Crystal; Symmetry; System; Functional; Remark; Result; experiment
InPO4; P3121; +3% shear strain between [1-100] and [11-20]; DFT (PBEsol); -; calculated band gap 3.16 eV; unstrained InPO4 (Cmcm): band gap = 3.8 eV
ordered In0.5Al0.5Sb; R3m; at 8 GPa; DFT (PBE); -; cell volume per atom 28.8 Å³/atom; -
α-CdSO4; Pmn21; under biaxial strain of +3% in the (001) plane; r2SCAN meta-GGA; without LO-TO splitting; ω_max(Γ) 1122 cm^-1; -
Mg2Cd4S3Se3; P3m1; -; HSE06 hybrid DFT; -; calculated band gap 2.01 eV; -
alpha-Ti; P63/mmc; +1.5% biaxial strain parallel to (0001), zero out-of-plane strain; DFT (PBE); -; lowest q = 0 optical phonon frequency ν_opt (minus sign if imaginary) 135.6 cm^-1; -
Mn2PdCdSb2; R3m; -; PET-OMat-S (machine-learned potential); not the ground state; B_0 63 GPa; -
MgAl2S2Se2; R-3m; under biaxial strain of -1.6% in the (0001) plane; SCAN; -; average electron effective mass 0.42 m_e; -
Tl3Al; P-6m2; at 1 GPa; DFT (PBE); -; ⟨v_F⟩ 8.951 10⁵ m/s; -
anti-ReO3 Cu3N; -; -; AM05; -; lowest q = 0 optical phonon frequency ν_opt (minus sign if imaginary) 72.40 cm^-1; -
HgAg3; Pm-3m; using the HgTi3 cell parameters; PET-OMAD-S (machine-learned potential); -; "v_L (polycrystal) 3.703 km/s; polycrystalline transverse sound velocity 1.752 km/s; Debye temperature from elastic constants 228.6 K"; -
NaMnO2; P2/c; -2.4% biaxial strain in the (010) plane; SevenNet-l3i5+D3(BJ) (machine-learned potential); -; cell volume per atom 10.7 Å³/atom; unstrained NaMnO2 (C2/m): volume = 10.70 Å³/atom (diffraction)
AgAu2Bi; F-43m; -; SevenNet-0 (machine-learned potential); without LO-TO splitting; ω_max(Γ) 81 cm^-1; -
CdLa2P2Te; P-6m2; -; PET-OMat-S (machine-learned potential); -; lowest q = 0 optical phonon frequency ν_opt (minus sign if imaginary) 36.76 cm^-1; -
NbSi2C3; P3m1; under biaxial strain of -3.6% in the (11-20) plane; r2SCAN meta-GGA; -; "cell parameter a 3.100 Å; length of lattice vector c 15.53 Å; density 4.624 g/cm^3; mean nearest-neighbour distance 1.886 Å; minimum distance from C to its nearest neighbors 1.844 Å; maximum distance from C to its first-shell neighbors 2.106 Å"; -
MgTe3; P-421m; -; DFT-LDA; doubtful; hole eff. mass (directional harmonic avg.) 0.310 m_e; -
Ca2BiNbO6; P4/mmm; -; vdW-DF-C09; doubtful: it includes the strain energy of another functional's geometry; formation energy per atom -2.33 eV atom⁻¹; -
ordered MgS0.5Se0.5; Ima2; -; DFT (PBE); -; cell volume per atom 24.9 Å³/atom; -
AgBiO2; C2/c; -; DFT (PBEsol); -; hole eff. mass (directional harmonic avg.) 0.592 m_e; -
CdZnO2; R-3m; -; MACE-MPA-0 (machine-learned potential); -; cell volume per atom 11.8 Å³/atom; -
NbV3S4Se4; P3m1; -; DFT-LDA; doubtful: it includes the strain energy of another functional's geometry; formation energy per atom -0.91 eV atom⁻¹; -
rock-salt ZrN; Fm-3m; -; AM05; -; cell volume per atom 11.8 Å³/atom; volume = 11.99 Å³/atom (diffraction)
ordered Cd0.25Mg0.75O; P-4m2; -; HSE06@PBE; -; calculated band gap 3.09 eV; -
Ba2CoIn2O6; Cm; -; r2SCAN meta-GGA; -; maximum atom-resolved spin moment 2.460 μ_B; -
L12 MgAg3; -; under biaxial strain of +0.5% in the (001) plane; DFT (PBEsol); -; "density 8.474 g/cm^3; mean nearest-neighbour distance 2.884 Å; minimum distance from Mg to its nearest neighbors 2.884 Å; maximum distance from Mg to its first-shell neighbors 2.899 Å; lattice strain Δd/d_0 of the (001) planes -0.560 %"; -
anatase TiO2; I41/amd; -2.4% biaxial strain in the (001) plane; Buckingham (force field); -; "strain energy E_s 18.23 meV/atom; average in-plane stress (tensile positive) -10.90 GPa"; -
HfPtNi2Si4; Pm; -; DFT (PBEsol); -; mean density of states in a window of roughly ±0.2 eV centred on E_F 0.366 states/eV per atom; -
CoFe; Cmmm; uniaxial strain ε = +1% along [001]; DFT (PBEsol); doubtful; "mean density of states in a window of roughly ±0.2 eV centred on E_F 0.909 states/eV per atom; ⟨v_F⟩ 3.450 10⁵ m/s; maximum atom-resolved spin moment 2.519 μ_B; strain energy E_s 0.744 meV/atom"; unstrained Fe0.5Co0.5 (alloy): ordered moment = 2.9 μB (for Fe, neutron diffraction)
Te; Pm-3m; at 4 GPa; r2SCAN meta-GGA; -; "mean density of states in a window of roughly ±0.2 eV centred on E_F 0.510 states/eV per atom; ⟨v_F⟩ 16.73 10⁵ m/s"; -
α-MgSO4; -; -; MS2; -; calculated band gap 6.36 eV; -
BiCrO3; R32; uniaxial strain ε = -1% along [0001]; DFT (PBEsol); -; "cell parameter a 5.625 Å; length of lattice vector c 13.79 Å; density 8.146 g/cm^3; mean nearest-neighbour distance 2.066 Å; minimum distance from Bi to its nearest neighbors 2.268 Å; maximum distance from Bi to its first-shell neighbors 2.470 Å"; unstrained BiCrO3 (perovskite, C2/c): density = 8.715 g/cm³ (from unit-cell volume)
Mo5B6; Cmmm; under biaxial strain of +1% in the (010) plane; DFT (PBEsol); -; "cell parameter a 3.097 Å; b lattice parameter 22.12 Å; length of lattice vector c 3.164 Å; density 8.347 g/cm^3; mean nearest-neighbour distance 2.047 Å; minimum distance from Mo to its nearest neighbors 2.282 Å"; -
ordered Mg0.5Cd0.5Br2; -; 2D sheet; DFT (PBEsol); without LO-TO splitting; ω_max(Γ) 282 cm^-1; -